DFT results

compound  space group  functional  cell volume per atom [A^3/atom]  experiment
As1 Ba4 Se3  #221  r²SCAN+rVV10  36.3  -
Mg3Pd2Ga7  C2/c  r2SCAN  17.6  -
Be13 Tb1  #226  r2SCAN  9.5  -
Ga1 Ni2 Pd1  #123  r2SCAN  12.3  -
Pd8As  I4/mmm  r2SCAN  14.9  -
Ca2Ta2O7  P21  r2SCAN  12.8  Ca2Ta2O7 (Fd-3m): volume = 12.67 Å³/atom (diffraction)
Fe2SbBr8  C2/m  r²SCAN+U+rVV10  31.4  -
C12H8Ca2O6  P21/c  r²SCAN+rVV10  9.9  -
Co5 Ir1 W2  #38  r2SCAN  12.1  -
Ce1 P2 Sr1  #166  r²SCAN+rVV10  26.5  -
C16H17ClO2Sn  #9  r²SCAN+rVV10  10.5  -
Br6 Rb4 Sr1  #167  r²SCAN+rVV10  37.8  -
Eu2 Mg1 O6 Re1  #14  r2SCAN  12.1  -
Pb4PuTe5  I4/mmm  r²SCAN+rVV10  34.0  -
Fe2 Mo1 Si1  #123  r2SCAN  12.4  -
Ag5 In1 Sn1  #123  r2SCAN  20.2  -
Nd2MgFeO6  P21/c  r²SCAN+U  11.8  -
Ca1 Cd1 Cl6 Mg1  #163  r²SCAN+rVV10  24.2  -
GdPt2AlSi  P4/nmm  r2SCAN  17.9  -
Bi6UO12  R-3  r2SCAN  16.4  -
Fe4 Zn9 Zr11  #65  r2SCAN  17.6  -
SrCaB12  P4/mmm  r2SCAN  10.3  -
Li3V5O8  C2/m  r²SCAN+U  9.2  -
C3 Cr2 Ge3 V4  #15  r2SCAN  11.7  -
ZrAgZn2  Fm-3m  r2SCAN  16.6  -
Fr1 Ni1 O9 P3  #155  r²SCAN+U  16.3  -
Mg3 Ru2 Sn3 Zn1  #189  r2SCAN  17.8  -
C6H12N2O7P2  #2  r²SCAN+rVV10  9.0  volume = 9.36 Å³/atom (293 K, diffraction)
Au1 Ca1 Sc1 Te3  #11  r²SCAN+rVV10  27.3  -
Ag1 Ba1 F7 Fe1  #9  r²SCAN+U  14.4  -
La3IrIn  Cmmm  r2SCAN  30.7  -
In3 La10 Sn3  #189  r2SCAN  34.9  -